Calculated properties

compound; symmetry; case; measured; functional; remark; electron affinity [eV]
2H-tungsten(IV) telluride; P6₃/mmc; ultrathin sheet, 2-layer slab; -; vdW-DF-cx; -; 3.76
In₂WO₆(001) surface; P4₂/mnm; 14.5 Å thick layer; -; DFT-r2SCAN; -; 3.11
monoclinic indium(II) selenide; -; ultrathin sheet, 1 monolayer; InSe (layered, R3m): electron affinity = 4.45 eV (few layers); DFT-HSE06; -; 3.42
α-quartz beryllium difluoride(0001) surface; P3₁21; 7.0 Å thick layer; -; HSE06@PBE; -; 2.12
CdMgSSe(112̄0) surface; R3m; 6.3 Å thick layer; -; DFT-PBE; -; 3.82
WSeTe; P3̄m1; ultrathin sheet, 1 monolayer; -; rVV10; doubtful; 4.08
SrCa2F6; -; (110) film, about 10 Å thick ({111} on the underlying cubic axes); -; DFT (LDA); -; 1.86
Cd₂Hg₃Se₂Te₃(010) surface; Cm; 9.2 Å thick layer; -; r2SCAN+rVV10; -; 4.30
orthorhombic perovskite sodium magnesium trifluoride(001) surface; -; 8.0 Å thick layer; -; DFT-r2SCAN; -; 1.66
LaSO(110) surface; Cmce; 5.4 Å thick layer; -; revPBE; -; 1.48
indium(II) sulfide; P6₃/mmc; ultrathin sheet, 3-layer slab; -; revPBE+D3(BJ); -; 4.67
hafnium(IV) silicate(110) surface; F4̄3m; 11.7 Å thick layer; -; DFT-PBE; -; 4.74
BiSbTe₃; C2/m; ultrathin sheet, 2-layer slab; -; HSE06@PBE; -; 4.21
GST-124; R3m; ultrathin sheet, 1 monolayer; -; DFT (LDA); doubtful; 4.91
InScZnO₄(112̄0) surface; R3m; 6.8 Å thick layer; -; DFT-PBE; -; 3.39
Cs₂PtCl₃I₃(112̄0) surface; R3m; 12.1 Å thick layer; -; DFT-PBEsol; -; 4.63